Simulation summary

formula, space group, experiment, functional, remark, highest zone-center phonon frequency [cm⁻¹]
BiNbO4, P-1, "highest zone-centre phonon 900 cm⁻¹ (powder, Raman scattering at room temperature)", r²SCAN, without LO-TO splitting, 885